[PBEsol] LaSO (Cmce): volume per atom = 18.8 Å³/atom [experiment: volume = 19.43 Å³/atom (diffraction)]
[rVV10] NiSe (R-3m), sheet, thickness 1 layer: N(E) within ~0.2 eV of EF = 0.894 states/eV per atom